DFT results

compound  space group  system  theory  remark  result  experimental value
In$_{2}$Ga$_{3}$Sb$_{5}$ (indium gallium antimonide)  R3m  -  PET-MAD-S 1.6 (machine-learned potential)  -  enthalpy of formation -0.22 eV/atom  -
InAl$_{3}$N$_{3}$P  P3m1  -  r2SCAN+D4  doubtful: it includes the strain energy of another functional's geometry  enthalpy of formation -0.84 eV/atom  -
SrCoF6  R-3m  +2.25% uniaxial strain along [1-100], other dimensions held  GGA-PBEsol  doubtful  lowest zone-center optical phonon frequency (negative if imaginary) 20.35 cm-1  -
Sr-Co-Ir-Au compound Sr$_{8}$CoIrAu$_{2}$  I4/mmm  -  LDA  doubtful  largest local magnetic moment (spin contribution) 0.000 μ_B  -
cubic Laves phase ZrCo$_{2}$  -  -  LDA  -  density of states N(E) averaged over approximately E$_{F}$ ± 0.2 eV 1.260 states/eV per atom  -
Ga$_{4}$SiGe$_{3}$O$_{14}$  R$\bar{3}$m  at the lattice parameters of In$_{4}$SiGe$_{3}$O$_{14}$  DD-r2SCANH+SOC  -  computed band-gap energy 2.54 eV  -
SnGeO$_{4}$  I$\bar{4}$m2  under biaxial strain of +2% in the (001) plane  r2SCAN0  -  computed band-gap energy 4.20 eV  -
Ca-Mg-Au compound Ca$_{2}$Mg$_{3}$Au  R$\bar{3}$m  -  r²SCAN  -  mean atomic volume 25.0 Å³/atom  -
La-Co-Al compound LaCoAl$_{5}$  P4/mmm  pressure: 6 GPa  HSE06  -  mean atomic volume 17.3 Å³/atom  -
Ta-Ru compound Ta$_{3}$Ru  P4/mmm  -  r²SCAN  -  density of states N(E) averaged over approximately E$_{F}$ ± 0.2 eV 0.374 states/eV per atom; mean Fermi velocity ⟨v$_{F}$⟩ 6.191 10⁵ m/s  -
Hf-Sc-Cu compound HfScCu  P4/mmm  -  HSE06  -  enthalpy of formation -0.06 eV/atom  -
Ag-In compound Ag$_{2}$In  C2/m  at the lattice parameters of Mg$_{2}$In  r²SCAN  doubtful  mean Fermi velocity ⟨v$_{F}$⟩ 11.57 10⁵ m/s  -
B-Ta$_{2}$O$_{5}$  C2/c  under biaxial strain of -1.5% in the (001) plane  r²SCAN  -  strain energy 5.052 meV per atom; half-trace of the in-plane stress tensor (compression negative) -4.573 GPa  -
CuAlSeS  Cm  -  r²SCAN  -  mean atomic volume 20.1 Å³/atom  -
Ti2InZn  P4/mmm  -  LAK  -  mean atomic volume 18.0 Å³/atom  -
CdHgZn$_{2}$S$_{4}$ (cadmium mercury zinc sulfide)  Cm  pressure: 2 GPa  HSE06  -  computed band-gap energy 2.08 eV  -
GaAl$_{3}$N$_{4}$ (gallium aluminum nitride)  P$\bar{4}$3m  (001) biaxial strain, ε$_{∥}$ = +1.5%, ε$_{⊥}$ = 0  GW (G0W0 from r2SCAN)  -  computed minimum direct band gap 4.886 eV  Al0.75Ga0.25N (alloy, wurtzite, P63mc): band gap = 5.25 eV (film, 300 K, deep-UV photoluminescence)
La$_{2}$AgAuIn$_{2}$Ga$_{4}$  C2  under biaxial strain of -1.6% in the (001) plane  GGA-PBEsol  without LO-TO splitting  top zone-centre optical mode 242 cm-1  -
LaNi$_{2}$PO  Cmcm  -  optPBE-vdW  -  density of states N(E) averaged over approximately E$_{F}$ ± 0.2 eV 0.502 states/eV per atom  -
VWSe$_{3}$Te  P3m1  -  HSE06+D3(BJ)  -  compression modulus 63 GPa  -
Ba-La compound Ba$_{3}$La  P$\bar{6}$m2  at the lattice parameters of Ba$_{3}$Sr  r²SCAN  doubtful  mean Fermi velocity ⟨v$_{F}$⟩ 1.609 10⁵ m/s  -
Ta-Au compound Ta$_{3}$Au  Cmmm  -  r²SCAN  -  volumetric mass density 17.37 g/cm³; average nearest-neighbour interatomic distance 2.816 Å; lattice parameter a 3.477 Å; unit cell dimension b 4.431 Å; unit-cell edge length c 9.181 Å; ⟨d$_{NN}$⟩ (Au site, 14-fold coordination) 3.031 Å  -
NbOsSb (niobium osmium antimonide)  F$\bar{4}$3m  -  PET-OMat-S (machine-learned potential)  -  mean atomic volume 20.2 Å³/atom  -
Sc-Pd-Au compound Sc$_{2}$PdAu$_{3}$  P4mm  -  TM  -  density of states N(E) averaged over approximately E$_{F}$ ± 0.4 eV 0.447 states/eV per atom  -